Calculated properties

Task: estimate the DFT-PBEsol result for Cd1 O6 Pr2 Ti1 (space group #225) (on the lattice of Pr2CoTiO6).
Answer: average nearest-neighbour interatomic distance 2.004 Å and ⟨dNN⟩ (Cd site, 6-fold coordination) 1.987 Å

Task: estimate the MACE-MPA-0 (machine-learned potential) result for Fe2CoNi2 (space group R-3m) (+1.5% biaxial strain in the (0001) plane).
Answer: cell volume per atom 12 Å^3/atom

Q: What does DFT-PBEsol give for Mo1 Nb1 P3 Ta1 (space group #146) (+1.6% biaxial strain in the (10-10) plane, other dimensions held)?
A: The computed E_gap is 0.0 eV.

Q: What does PBE+D3 give for Ga4PAs2Sb (space group P1) (P1 order with 60% unlike pairs) (remark: doubtful: it includes the strain energy of another functional's geometry)?
A: The heat of formation is -0.3 eV atom⁻¹.

Q: What does DFT-PBEsol give for ordered Mg0.2Zn0.8O (space group #12)?
A: The lowest optical-branch frequency at the BZ center (negative for an imaginary mode) is 122.2 cm⁻¹, the ε∞ (isotropic average) is 4.914 and the long-wavelength refractive index n∞ averaged over polarisation directions is 2.217.

Q: What does DFT (r2SCAN) give for Mg2 Se3 Sn1 (space group #71)?
A: The computed Eg (direct) is 1.232 eV.

Q: What does DFT-PBE give for ordered Ge0.75Si1.25C (space group #6) (+1.6% biaxial strain in the (100) plane, other dimensions held)?
A: The mean density of states in a window of roughly ±0.4 eV centred on EF is 0.179 states/eV per atom and the average of the two in-plane principal stresses (tension taken as positive) is 3.699 GPa.

Task: estimate the DFT-PBEsol result for Fe1 Ga2 Ni1 Sm1 (space group #119) (on the lattice of SmNiFeSn2).
Answer: computed E_gap 0.0 eV

Task: estimate the DFT (LDA) result for a two-dimensional (2D) nanosheet of nickel phosphorus trisulfide (+1.5% biaxial strain in its plane) (remark: doubtful).
Answer: mean density of states in a window of roughly ±0.2 eV centred on EF 0.605 states/eV per atom, elastic strain energy 5.028 meV per atom and avg. in-plane σ2D (tension > 0) 1.873 N/m

Q: What does DFT-PBE give for In1 Na1 O1 (space group #123) (+1.5% biaxial strain in the (001) plane)?
A: The lattice parameter a is 3.468 Å, the c is 4.499 Å, the volumetric mass density is 4.720 g/cm^3, the average nearest-neighbour interatomic distance is 2.317 Å, the d_min(O–first shell) is 2.250 Å and the longest O–neighbour distance in the first coordination sphere is 2.452 Å.

Q: What does DFT-PBEsol give for Ag2 K3 O2 Rb3 (space group #115)?
A: The computed Eg (direct) is 0.207 eV.

Task: estimate the SevenNet-l3i5+D3(BJ) (machine-learned potential) result for ZnWO4 (space group P2/c) (+2% uniaxial strain along [010]).
Answer: cell volume per atom 11 Å^3/atom
In the lab, unstrained ZnWO4 (P2/c) shows a volume of 11.03 Å³/atom (diffraction).

Task: estimate the DFT-PBE result for Cs2 F3 Rb1 (space group #139) (-1.2% biaxial strain in the (110) plane) (remark: without LO-TO splitting).
Answer: ω_max(Γ) 195 cm⁻¹

Task: estimate the DFT-PBE result for tetragonal indium monotelluride (space group #140) (-1.5% uniaxial strain along [110]).
Answer: elastic strain energy 0.934 meV per atom and applied uniaxial stress (σ > 0 for tension) -0.474 GPa

Task: estimate the PW91 result for In3Ge (space group Fm-3m) (remark: doubtful).
Answer: mean density of states in a window of roughly ±0.2 eV centred on EF 0.380 states/eV per atom

Q: What does SevenNet-l3i5 (machine-learned potential) give for KNaMgF4 (space group I4mm) (-3.6% biaxial strain in the (001) plane, other dimensions held)?
A: The elastic strain energy is 15.92 meV per atom and the average of the two in-plane principal stresses (tension taken as positive) is -5.464 GPa.

Q: What does DFT (r2SCAN) give for Mo2 N3 W1 (space group #36) (at 2.5 GPa)?
A: The computed E_gap is 0.0 eV.

Q: What does HSE06@PBE give for a two-dimensional (2D) nanosheet of tungsten ditelluride (+0.8% uniaxial strain in its plane, at right angles to a shortest lattice vector) (remark: doubtful: the step to a band edge, which was taken from another method's bands, may not hold here)?
A: The ionisation energy is 4.8 eV.

Q: What does PET-MAD-S 1.6+D3(BJ) (machine-learned potential) give for a sheet of BiInBr6?
A: The lowest optical-branch frequency at the BZ center (negative for an imaginary mode) is 33.97 cm⁻¹.

Task: estimate the MACE-MPA-0+D3(BJ) (machine-learned potential) result for magnesium titanate (space group #12) (+3% biaxial strain in the (001) plane).
Answer: cell volume per atom 11 Å^3/atom
In the lab, unstrained MgTiO3 (R-3) shows a volume of 10.26 Å³/atom (diffraction).

Task: estimate the DFT-PBEsol result for ordered W0.75Mo0.25O3 (space group #99) (-2% biaxial strain in the (001) plane).
Answer: cell volume per atom 14 Å^3/atom

Task: estimate the DFT-PBE result for niobium pentoxide (space group #55) (remark: doubtful: it includes the strain energy of another functional's geometry).
Answer: heat of formation -2.7 eV atom⁻¹
In the lab, Nb2O5 (high-temperature form, P2/m) shows a formation enthalpy of -454 kcal/mol (298 K).

Q: What does DFT-PBE give for F3 Li1 Ta1 (space group #194) (-2.4% uniaxial strain along [1-100])?
A: The mean density of states in a window of roughly ±0.2 eV centred on EF is 0.910 states/eV per atom, the elastic strain energy is 0.152 meV per atom and the applied uniaxial stress (σ > 0 for tension) is -0.126 GPa.

Q: What does DFT (r2SCAN) give for AuIn4 (space group Ccce) (+1% biaxial strain in the (010) plane)?
A: The mean density of states in a window of roughly ±0.2 eV centred on EF is 0.373 states/eV per atom and the average of the two in-plane principal stresses (tension taken as positive) is 0.616 GPa.

Task: estimate the DFT-PBEsol result for SnSi3C2Ge2 (space group Pmm2) (+1.2% biaxial strain in the (100) plane).
Answer: longest C–neighbour distance in the first coordination sphere 2.030 Å and strain perpendicular to the (100) plane -0.812 %

Q: What does DFT-PBE give for Ag2 Pd1 Sn1 (space group #6) (-0.5% biaxial strain in the (100) plane)?
A: The mean density of states in a window of roughly ±0.2 eV centred on EF is 0.371 states/eV per atom, the elastic strain energy is 0.369 meV per atom and the average of the two in-plane principal stresses (tension taken as positive) is -0.613 GPa.

Task: estimate the RPBE result for Fe3 N4 (space group #227).
Answer: mean density of states in a window of roughly ±0.4 eV centred on EF 0.667 states/eV per atom, degree of spin polarisation around EF -23.72 % and highest spin moment of any atom 1.596 μ_B

Task: estimate the DFT (r2SCAN) result for O3 Tl1 Y1 (space group #155).
Answer: lowest optical-branch frequency at the BZ center (negative for an imaginary mode) 103.1 cm⁻¹

Task: estimate the PET-OMat-S (machine-learned potential) result for PtPdSi2 (space group Pmn21).
Answer: bulk modulus 158 GPa

Q: What does HSE06@PBE give for Lu1 Na1 O2 (space group #166)?
A: The computed Eg (direct) is 5.636 eV.

Q: What does DFT-PBE give for Mo1 Nb1 O8 W2 (space group #65)?
A: The mean density of states in a window of roughly ±0.4 eV centred on EF is 0.400 states/eV per atom.

Q: What does PBE+D3(BJ) give for Mo1 S3 Te1 W1 (space group #156)?
A: The heat of formation is -0.7 eV atom⁻¹.